Simulation summary

HSE run on CdI2-type hafnium diselenide finished: calculated minimum vertical band gap = 2.244 eV; vs lab value: smallest direct gap = 2.02 eV (1T, reflectivity)
PBE+D3(BJ) run on hexagonal gallium(II) sulfide, (0001)-plane biaxial strain: +3% finished: unit-cell parameter a = 3.694 Å, c-axis lattice parameter = 15.17 Å, D_calc = 3.770 g/cm3, mean NN distance = 2.372 Å, shortest center-to-vertex distance in the Ga coordination polyhedron = 2.372 Å, largest Ga–ligand distance in the first coordination shell = 2.451 Å; vs lab value: unstrained GaS (P63/mmc): a = 3.59 Å; unstrained GaS (hexagonal (lamellar), P63/mmc): density = 3.86 g/cm³
PET-OMat-S (machine-learned potential) run on calcium carbonate (space group Pnma), (001)-plane biaxial strain: +0.8% finished: strain energy per atom = 0.439 meV per atom, average in-plane normal stress (+ tensile, − compressive) = 0.680 GPa
r²SCAN run on Y2ScGaN4 (space group R-3m), -4.5% uniaxial strain along [1-100], other dimensions held finished: harmonic average of the effective mass of holes over crystal directions = 0.647 m_e, strain energy per atom = 29.34 meV per atom, uniaxial stress (tension positive) = -17.16 GPa
GFN1-xTB (tight binding) run on TaMo3S4Se4 (space group P3m1), (0001)-plane biaxial strain: +1% (remark: doubtful: it relaxed to a cell whose proportions differ from the given one's by over 8%) finished: density of states within about 0.4 eV of the Fermi energy = 0.274 states/eV per atom, strain energy per atom = 2.074 meV per atom, average in-plane normal stress (+ tensile, − compressive) = 1.699 GPa
GGA-PBEsol run on TiPtSi (space group Pnma), (001)-plane biaxial strain: -4.5% finished: calculated band gap E_g = 0.00 eV
rigid-ion Morse (force field) run on 2H-CuScO2 (space group P63/mmc) finished: cell volume per atom = 12.7 Å³ per atom; vs lab value: volume = 12.78 Å³/atom (200 K, diffraction)
PET-MAD-S 1.6+D3(BJ) (machine-learned potential) run on Y2Sc3Al2N7 (space group R3m) finished: bulk modulus B_0 = 195 GPa
LDA run on rock-salt HfN (space group Fm-3m), at 5 GPa finished: calculated band gap E_g = 0.00 eV; vs lab value: HfN (Fm-3m) at ambient pressure: band gap = 0 eV (a metal, no gap)
HSE06@PBE run on LuF3 (space group P-3c1) finished: calculated band gap E_g = 10.82 eV
GGA-PBE run on Mn6IrNiN2 (space group P4/mmm), at 5 gigapascals finished: cell volume per atom = 10.3 Å³ per atom
GGA-PBE run on TaMo (space group Cmmm), biaxially strained by +2.25% in the (100) plane, cell otherwise fixed finished: min. optical phonon freq. at Γ (imag. as negative) = 158.2 cm-1